First-principles data

crystal; space group; system; measured; theory; remark; result
Cd5B3O9F; Cm; -; -; HSEsol; -; "calculated widest DOS gap near the Fermi level EF 3.265 eV; calculated energy of the lowest unoccupied state relative to the highest occupied state 3.265 eV"
BiCaS2Cl; C2/m; substitutional germanium on the bismuth site, substitution level 1/6; -; DFT-r2SCAN; -; "total spin moment per cell 0.999 μ_B; max. atomic spin moment ms 0.269 μ_B"
CrMoRu6; P-6m2; -; -; DFT-HSE06; -; ΔHf 0.15 eV per atom
Ga5Co2La; Immm; (100) slab, thickness t = 7.9 Å; -; DFT-PBEsol; -; N(E) within ~0.2 eV of EF 0.763 states/eV per atom
SnAu2SrSe4; I222; (010) slab, thickness t = 11.8 Å; -; DFT-HSE06; -; calculated Eg 1.49 eV
InTa4C3; P6_3/mmc; -; -; WC; -; N(E) within ~0.4 eV of EF 0.276 states/eV per atom
Ni4CoFe5; P4/mmm; (110) slab, thickness t = 5.2 Å; -; DFT-HSE06; doubtful; spin polarization P close to the Fermi level 0.60 %
Cu6MgO8; Fm-3m; -; -; PBEsol+DMFT; -; "largest long-lived d-shell local moment in the paramagnetic state 0.379 μ_B; maximum equal-time d-shell moment 0.880 μ_B"
AlGaCuHf; Pmmm; neutral hydrogen at an interstitial site, 32-atom supercell, elemental reference states; -; DFT-r2SCAN; -; formation energy 0.15 eV
Bi2Ca4Sb; I-42d; substitutional indium on the bismuth site, substitution level 1/8; -; DFT-r2SCAN; -; energy of substitution 0.66 eV
Mn3WFe2B4; Amm2; -; -; SevenNet-l3i5 (machine-learned potential); -; volume 9.2 Å^3/atom
Bi3AgO4Br2; Amm2; neutral vacant bromine site (20-fold site), 30-atom supercell, elemental reference states; -; DFT (LDA); -; formation energy 3.26 eV
CaBaSi; Pnma; (100) slab, thickness t = 4.2 Å; -; DFT-r2SCAN; -; ionization potential 2.32 eV
Zn3Hg2SeTe4; R3m; -; -; DFT-r2SCAN; -; volume 30.0 Å^3/atom
Pt5SnP; P4/mmm; neutral Sn vacancy, 28-atom cell, from the pure elements; -; DFT-r2SCAN; -; formation energy 1.12 eV
nickel phosphorus triselenide; C2/m; -; a = 6.13, b = 10.617, c = 6.868 Å (295 K, powder X-ray diffraction, on the paper's own axes); r2SCAN+rVV10; not the ground state; "unit-cell edge length a 6.143 Å; lattice parameter b 10.64 Å; lattice parameter c 6.913 Å"
Rb5AgAs2; R-3m; Se substituting for As, 1 in 8; -; DFT (LDA); doubtful: it includes the strain energy of another functional's geometry; energy of substitution -0.65 eV
Ba2H3I; P-3m1; substitutional strontium on the barium site, Sr doping level: 25%; -; r2SCAN50; -; "calculated widest DOS gap near the Fermi level EF 5.502 eV; calculated energy of the lowest unoccupied state relative to the highest occupied state 5.502 eV"
Al6Ag6La; C2/m; neutral vacant silver site (site 2 of 3), 26-atom supercell, elemental reference states; -; DFT-r2SCAN; -; formation energy 1.03 eV
ScInAlN3; C2/c; neutral N vacancy (site 1 of 2), 36-atom cell, from the pure elements; -; DFT-PBEsol; -; formation energy 3.02 eV
Hf2MoFe3; R-3m; Re substituting for Mo, 1 in 4; -; PBEsol+DMFT; not the ground state; "largest long-lived d-shell local moment in the paramagnetic state 0.464 μ_B; maximum equal-time d-shell moment 1.842 μ_B"
InScY6N8; P2/m; neutral vacant yttrium site (site 4 of 4), 32-atom supercell, elemental reference states; -; DFT-PBEsol; -; formation energy 9.36 eV
Co2ZrHf5; Cm; -; -; r2SCAN+rVV10; -; calculated Eg 0.00 eV
Mn2Sr2OSe2F2; I4/mmm; substitutional phosphorus on the selenium site, substitution level 1/8; -; DFT-PBEsol; doubtful; "total spin moment per cell 0.033 μ_B; max. atomic spin moment ms 3.694 μ_B"
SnGe4C; I-4m2; substitutional arsenic on the germanium site (next to 2 Ge and 2 Sn), substitution level 1/20; -; WC; -; N(E) within ~0.4 eV of EF 0.198 states/eV per atom
Ag3Rb2FrAs2; R-3m; substitutional selenium on the arsenic site, substitution level 1/8; -; mBEEF; -; "calculated widest DOS gap near the Fermi level EF 1.530 eV; calculated energy of the lowest unoccupied state relative to the highest occupied state 0.000 eV"
GaPdLa; P-6m2; -; -; rMS-RPBEl; -; ΔHf -0.85 eV per atom
La2NiSn4; Amm2; (010) surface, 6.8 Å film; -; DFT-PBEsol; -; surface energy γ 1.17 J m-2
Mg5STe4; I-4m2; (100) slab, thickness t = 9.0 Å; -; HSEsol; doubtful: the cells may differ in a second way, such as a distortion that only some of them made, so their differences needn't come from the stated change; electron affinity (EA) 3.14 eV
AlYN2; Pna2_1; (010) slab, thickness t = 14.0 Å; -; r2SCAN+D3(BJ)-ATM; -; surface energy γ 1.72 J m-2
Ru3Nb2Ti; P4/mmm; (101) slab, thickness t = 11.6 Å; -; HISS; -; N(E) within ~0.2 eV of EF 0.383 states/eV per atom
Y8NSe3S3; R-3m; neutral nitrogen self-interstitial, 30-atom supercell, elemental reference states; -; PET-OMat-S (machine-learned potential); -; formation energy -1.75 eV